Simulation summary

With HSE06, we obtain for Ce substituting for Ta in Ta2O5 in Cmmm (1 in 12) a theoretical largest energy gap near the Fermi level of 3.724 eV and a theoretical HOMO-LUMO energy gap ΔE$_{HL}$ of 0.000 eV. Experimentally, undoped Ta2O5 (phase not stated) has a band gap of 4.0 eV (approximate).

Calculations on a neutral missing Mg atom (site 2 of 2) in Mg$_{3}$Zn$_{4}$O$_{7}$ in C2, No. 5 (28-atom host supercell) with DSH (remark: doubtful) yield a theoretical largest energy gap near the Fermi level of 2.303 eV.

Calculations on Co substituting for W in 2H-WSe2 in P63/mmc (1 in 8) with DD-RSH-CAM (remark: doubtful) yield a theoretical largest energy gap near the Fermi level of 0.557 eV. Experiment gives undoped WSe2 (2H, P63/mmc) a band gap of 1.2 eV.

With r2SCAN, we obtain for a Bi-for-Te substitution (Bi_Te) (site 1 of 2) in Zn3SSeTe in Pm, no. 6 (substitution level 1/4) a theoretical largest energy gap near the Fermi level of 0.417 eV and a theoretical HOMO-LUMO energy gap ΔE$_{HL}$ of 0.000 eV.

With r2SCAN+rVV10, we obtain for a Ca substitutional on vanadium (5-fold site) in vanadia in P$\bar{1}$, No. 2 (1/8 substitution) (remark: doubtful) a theoretical largest energy gap near the Fermi level of 0.648 eV. Experimentally, undoped V2O5 (orthorhombic layered (Pmmn)) has an optical gap of 2.38 eV (optical reflectance).

Calculations on SnSi$_{13}$ in Imm2, No. 44 with HSE06 yield a theoretical largest energy gap near the Fermi level of 0.688 eV and a theoretical HOMO-LUMO energy gap ΔE$_{HL}$ of 0.688 eV.

With DD-PBE0, we obtain for a Hf substitutional on Gd in GdH$_{2}$O$_{2}$Cl in P2$_{1}$/m, No. 11 (1/4 substitution) (remark: doubtful: the result may owe much to the strain of another method's geometry) a theoretical largest energy gap near the Fermi level of 5.131 eV and a theoretical HOMO-LUMO energy gap ΔE$_{HL}$ of 1.378 eV.

With LDA, we obtain for a P substitutional on Se (site 3 of 3) in W$_{3}$MoSe$_{3}$Te$_{5}$ in Cm, No. 8 (1/6 substitution) a theoretical largest energy gap near the Fermi level of 0.219 eV and a theoretical HOMO-LUMO energy gap ΔE$_{HL}$ of 0.000 eV.